First-principles data

1. TaFeRuAl (F-43m): DFT-r2SCAN volume 13.7 Å³/atom
2. Mg3VO4 (Pm-3m), pH: 7: a Pourbaix diagram (r2SCAN+U, with tabulated energies of ions and oxides) driving force to decompose in water at pH 7 and 0 V 0.40 eV per atom, share of its atoms other than O and H that dissolve or leave as gas at pH 7 and 0 V 75 %, volume of the solids with oxygen that it turns into at pH 7 and 0 V, over its own 0.3
3. Al$_{5}$GeSe$_{4}$ (P-3m1, no. 164), (0001) slab: DFT-r2SCAN surface energy 0.03 J/m2
4. Nb$_{6}$YKCl$_{18}$ (R3, no. 146): r2SCAN+rVV10 volume 24.0 Å³/atom